DFT results

InZr2N MAX phase, Sn_In, 1 out of 8
functional: r²SCAN
remark: doubtful: the k-mesh, or the interpolation on it, may be too coarse
lattice constant c: 14.88 Å
mean distance from the doped site to its 12 nearest neighbours: 3.195 Å
change in volume per atom: -0.221 %

tetragonal NiAl4 intermetallic [#139], (110) surface, film thickness 3.9 Å
functional: HSE
remark: doubtful: it includes the strain energy of another functional's geometry
surface energy: 1.41 J/m²

rhombohedral Zr2V3Al intermetallic [#166], neutral v_V, supercell size: 24 atoms, reference: pure elements
functional: PBEsol+SOC
formation energy: 1.72 eV

trigonal RuKTeO6 [#149]
functional: HSE
remark: not the ground state
calculated widest gap near the Fermi level: 1.779 eV
calculated gap between filled and empty levels: 1.779 eV
largest spin moment on one atom: 1.821 μB

chalcopyrite MgGeAs2, Ta_Ge, 1 out of 8
functional: optB88-vdW
remark: doubtful: it includes the strain energy of another functional's geometry
substitution energy: 0.79 eV

monoclinic MnBa2B2O6 [#12]
functional: r²SCAN
remark: not the ground state
magnetic moment: 0.45 μB per atom

rhombohedral Hf3Ti2C3N2 [#160]
functional: r²SCAN
density of states within about 0.4 eV of the Fermi level: 0.241 states/eV per atom

HfAuN (hafnium gold nitride), (010)-oriented film, approximately 10 Å thick, indexed in the ordered unit cell, with Ag on the outermost Au sites
functional: HISS
calculated band gap: 0.00 eV

trigonal RbLiPdF6 (rubidium lithium palladium fluoride) [#149], (11-20) surface, film thickness 10.5 Å
functional: GGA-PBEsol
ionization energy: 7.43 eV

Ti5MoCu2 [I4/mmm], neutral Ti vacancy (next to 4 Cu, 2 Mo and 8 Ti), 32-atom cell, from the pure elements
functional: BEEF-vdW
remark: doubtful: it includes the strain energy of another functional's geometry
formation energy: 1.85 eV

monoclinic Cd3AsI3 [#6], Sn_As, 1 out of 4
functional: r²SCAN
substitution energy: 1.75 eV

ZrTi2VSi8 [Amm2], neutral Si vacancy (next to 8 Si, 2 Ti, 1 V and 1 Zr), 36-atom cell
functional: HSE
density of states within about 0.4 eV of the Fermi level: 0.240 states/eV per atom

orthorhombic CsBi2F7 (cesium bismuth fluoride) [#65], (100) surface, film thickness 3.6 Å
functional: HSE
ionization energy: 7.63 eV

TiCo2Si, (110) film, about 8 Å thick, with Ni for the outermost Co
functional: HSE
calculated band gap: 0.00 eV

chalcopyrite ZnGeAs2 [#122]
functional: HSE
calculated widest gap near the Fermi level: 0.976 eV
calculated gap between filled and empty levels: 0.976 eV
measured: band gap = 1.15 eV

rhombohedral Pt2NiAl4 intermetallic [#166]
functional: SevenNet-0 (machine-learned potential)
formation energy: -0.90 eV per atom